rev-vdW-DF2 run on Cu3Au-type Pd3Pb finished: DOS within ~0.2 eV of EF = 0.339 states/eV per atom, mean magnitude of the group velocity on the Fermi surface = 2.300 10⁵ m/s, arithmetic mean of the Voigt and Reuss shear moduli = 45.82 GPa, E_Hill = 123.0 GPa, elastic modulus C11 = 174.9 GPa, elastic modulus C12 = 108.3 GPa
GGA-PBEsol run on Sb3AlP4 in P-4m2, on the lattice of In3AlP4 finished: DOS within ~0.2 eV of EF = 0.440 states/eV per atom
r2SCAN+SOC run on Pt2Si in I4/mmm, at 7.5 GPa finished: DOS within ~0.2 eV of EF = 0.253 states/eV per atom, mean magnitude of the group velocity on the Fermi surface = 9.777 10⁵ m/s
LDA run on Al in Fm-3m, +1.6% biaxial strain in the (111) plane finished: DOS within ~0.2 eV of EF = 0.389 states/eV per atom, mean magnitude of the group velocity on the Fermi surface = 14.87 10⁵ m/s, Drude ħω_p (rms average over x, y and z) = 12.58 eV, ωp (basal plane) = 12.74 eV, c-axis unscreened plasma energy = 12.24 eV, direction-averaged ρλ = 4.957 10⁻¹⁶ Ω m²; vs measured: unstrained Al (Fm-3m): plasma energy 14.76 eV (Drude parameter), plasma energy 14.8 eV, plasma energy 15.1 eV (Drude plasma energy), product of resistivity and mean free path 7.6 10⁻¹⁶ Ω m² (single crystal, by Fuchs' model, residual resistivity against thickness)
LDA run on cubic Mg2Cd in Fm-3m, cubic finished: DOS within ~0.2 eV of EF = 0.478 states/eV per atom, mean magnitude of the group velocity on the Fermi surface = 9.479 10⁵ m/s, Drude ħω_p (rms average over x, y and z) = 7.279 eV, direction-averaged ρλ = 9.727 10⁻¹⁶ Ω m²
r²SCAN run on β-Sn in I41/amd, at 6 GPa finished: DOS within ~0.2 eV of EF = 0.401 states/eV per atom, mean magnitude of the group velocity on the Fermi surface = 14.03 10⁵ m/s, Drude ħω_p (rms average over x, y and z) = 9.501 eV, ωp (basal plane) = 9.680 eV, c-axis unscreened plasma energy = 9.131 eV, direction-averaged ρλ = 8.310 10⁻¹⁶ Ω m²
GGA-PBE run on Ti2CS in P63/mmc finished: DOS within ~0.2 eV of EF = 0.244 states/eV per atom
WC run on trigonal WMoC in P3m1, trigonal, with the lattice vectors of HfMoC finished: DOS within ~0.2 eV of EF = 0.597 states/eV per atom, mean magnitude of the group velocity on the Fermi surface = 5.539 10⁵ m/s
GGA-PBEsol run on AlB2-type ScB2, [11-20]–[1-100] shear strain: +1.5% finished: DOS within ~0.2 eV of EF = 0.307 states/eV per atom, mean magnitude of the group velocity on the Fermi surface = 6.065 10⁵ m/s, Drude ħω_p (rms average over x, y and z) = 5.698 eV, direction-averaged ρλ = 9.535 10⁻¹⁶ Ω m², strain energy = 1.591 meV per atom, shear stress component = 3.483 GPa
vdW-DF-C09 run on cubic V3Rh in Pm-3n, cubic finished: DOS within ~0.2 eV of EF = 0.795 states/eV per atom
GGA-PBE run on fluorite-type LaH2 in Fm-3m, -1% biaxial strain in the (001) plane finished: DOS within ~0.2 eV of EF = 0.324 states/eV per atom, mean magnitude of the group velocity on the Fermi surface = 5.000 10⁵ m/s, strain energy = 0.932 meV per atom, average in-plane stress (tensile positive) = -0.888 GPa
GGA-PBE run on tetragonal NbSiAs in P4/nmm, tetragonal, under biaxial strain of +2% in the (001) plane, other dimensions fixed finished: DOS within ~0.2 eV of EF = 0.274 states/eV per atom, strain energy = 14.53 meV per atom, average in-plane stress (tensile positive) = 6.700 GPa
GGA-PBE run on D022 VAl3 in I4/mmm, tetragonal, under biaxial strain of +3% in the (001) plane, other dimensions fixed (remark: doubtful) finished: DOS within ~0.2 eV of EF = 0.229 states/eV per atom
PBEsol+SOC run on rock salt LaP (remark: doubtful) finished: DOS within ~0.2 eV of EF = 0.110 states/eV per atom
GGA-PBE run on tetragonal VSb2 in I4/mcm, tetragonal finished: DOS within ~0.2 eV of EF = 0.810 states/eV per atom
GGA-PBEsol run on rhombohedral Ti2CN in R3m, rhombohedral finished: DOS within ~0.2 eV of EF = 0.407 states/eV per atom, mean magnitude of the group velocity on the Fermi surface = 4.047 10⁵ m/s, Drude ħω_p (rms average over x, y and z) = 4.226 eV, ωp (basal plane) = 4.212 eV, c-axis unscreened plasma energy = 4.254 eV, direction-averaged ρλ = 12.48 10⁻¹⁶ Ω m²
GGA-PBEsol run on cubic TiC, at 12 GPa finished: DOS within ~0.2 eV of EF = 0.145 states/eV per atom, arithmetic mean of the Voigt and Reuss shear moduli = 208.7 GPa, E_Hill = 513.1 GPa, elastic modulus C11 = 662.7 GPa, elastic modulus C12 = 142.2 GPa, elastic modulus C44 = 180.0 GPa; vs measured: TiC (Fm-3m) at ambient pressure: Young's modulus 462 GPa (298 K, average value), C11 500 GPa, C12 110 GPa (single crystal), C44 177 GPa (single crystal); TiC (cubic, Fm-3m) at ambient pressure: shear modulus 182 GPa (polycrystal, 293 K)
r²SCAN run on C15 TaV2 in Fd-3m finished: DOS within ~0.2 eV of EF = 1.296 states/eV per atom, Drude ħω_p (rms average over x, y and z) = 3.231 eV, direction-averaged ρλ = 8.742 10⁻¹⁶ Ω m²
GGA-PBEsol run on cubic HfC in Fm-3m, cubic, with the lattice vectors of NbC finished: DOS within ~0.2 eV of EF = 0.138 states/eV per atom, Drude ħω_p (rms average over x, y and z) = 3.586 eV, direction-averaged ρλ = 27.47 10⁻¹⁶ Ω m²
revPBE run on hexagonal AuInO2 in P63/mmc, hexagonal (remark: doubtful) finished: DOS within ~0.2 eV of EF = 0.047 states/eV per atom
WC run on cubic LiAg in Pm-3m, cubic, with the lattice vectors of ScAg finished: DOS within ~0.2 eV of EF = 0.302 states/eV per atom
GGA-PBEsol run on LaNi2P2 in I4/mmm finished: DOS within ~0.2 eV of EF = 0.365 states/eV per atom, arithmetic mean of the Voigt and Reuss shear moduli = 85.91 GPa, E_Hill = 213.8 GPa, elastic modulus C11 = 270.6 GPa, elastic modulus C12 = 79.44 GPa, elastic modulus C13 = 96.51 GPa
GGA-PBEsol run on tetragonal IrO2 in P42/mnm, tetragonal, under biaxial strain of +2.4% in the (001) plane, other dimensions fixed finished: DOS within ~0.2 eV of EF = 0.513 states/eV per atom, Drude ħω_p (rms average over x, y and z) = 3.767 eV, ωp (basal plane) = 4.066 eV, c-axis unscreened plasma energy = 3.083 eV, direction-averaged ρλ = 12.25 10⁻¹⁶ Ω m², ρλ figure of merit for basal-plane transport = 10.96 10⁻¹⁶ Ω m²
GGA-PBEsol run on B2 RhAl in Pm-3m, -1% uniaxial strain along [111] finished: DOS within ~0.2 eV of EF = 0.256 states/eV per atom, mean magnitude of the group velocity on the Fermi surface = 5.297 10⁵ m/s, Drude ħω_p (rms average over x, y and z) = 4.927 eV, ωp (basal plane) = 4.931 eV, c-axis unscreened plasma energy = 4.918 eV, direction-averaged ρλ = 16.89 10⁻¹⁶ Ω m²
LDA run on InGa2PBi2 in I-4m2 finished: DOS within ~0.2 eV of EF = 0.123 states/eV per atom
LDA run on hcp Ca in P63/mmc, hexagonal, hexagonal close-packed starting structure finished: DOS within ~0.2 eV of EF = 1.190 states/eV per atom, mean magnitude of the group velocity on the Fermi surface = 2.844 10⁵ m/s, Drude ħω_p (rms average over x, y and z) = 2.846 eV, ωp (basal plane) = 2.596 eV, c-axis unscreened plasma energy = 3.289 eV, direction-averaged ρλ = 22.26 10⁻¹⁶ Ω m²
WC+SOC run on B2 RuAl, at 12 GPa finished: DOS within ~0.2 eV of EF = 0.712 states/eV per atom, mean magnitude of the group velocity on the Fermi surface = 5.966 10⁵ m/s
LDA run on cubic Li in Im-3m, cubic, under biaxial strain of +1.6% in the (001) plane, other dimensions fixed finished: DOS within ~0.2 eV of EF = 0.479 states/eV per atom, mean magnitude of the group velocity on the Fermi surface = 8.269 10⁵ m/s, Drude ħω_p (rms average over x, y and z) = 6.781 eV, ωp (basal plane) = 6.776 eV, c-axis unscreened plasma energy = 6.791 eV, direction-averaged ρλ = 9.153 10⁻¹⁶ Ω m²; vs measured: unstrained Li (Im-3m): plasma energy 6.4 eV (Drude fit to optical data), plasma energy 6.4 eV (by fitting optical data)
GGA-PBEsol run on TiIrCoAl in P4mm finished: DOS within ~0.2 eV of EF = 0.723 states/eV per atom, mean magnitude of the group velocity on the Fermi surface = 2.419 10⁵ m/s, maximum site-projected spin moment = 0.694 μ_B, Drude ħω_p (rms average over x, y and z) = 3.248 eV, ωp (basal plane) = 3.085 eV, c-axis unscreened plasma energy = 3.553 eV
r²SCAN run on cubic ZrRu3 in Pm-3m, cubic finished: DOS within ~0.2 eV of EF = 0.998 states/eV per atom, mean magnitude of the group velocity on the Fermi surface = 5.091 10⁵ m/s, Drude ħω_p (rms average over x, y and z) = 7.535 eV, direction-averaged ρλ = 5.442 10⁻¹⁶ Ω m²
vdW-DF-C09 run on L12 Pt3In in Pm-3m, -1.5% biaxial strain in the (001) plane finished: DOS within ~0.2 eV of EF = 0.742 states/eV per atom, mean magnitude of the group velocity on the Fermi surface = 3.919 10⁵ m/s, strain energy = 6.218 meV per atom, average in-plane stress (tensile positive) = -4.248 GPa
r²SCAN run on HfSnTiN3 in I4mm finished: DOS within ~0.2 eV of EF = 0.344 states/eV per atom, Drude ħω_p (rms average over x, y and z) = 5.891 eV, ωp (basal plane) = 7.046 eV, c-axis unscreened plasma energy = 2.194 eV, direction-averaged ρλ = 10.02 10⁻¹⁶ Ω m², ρλ figure of merit for basal-plane transport = 7.002 10⁻¹⁶ Ω m²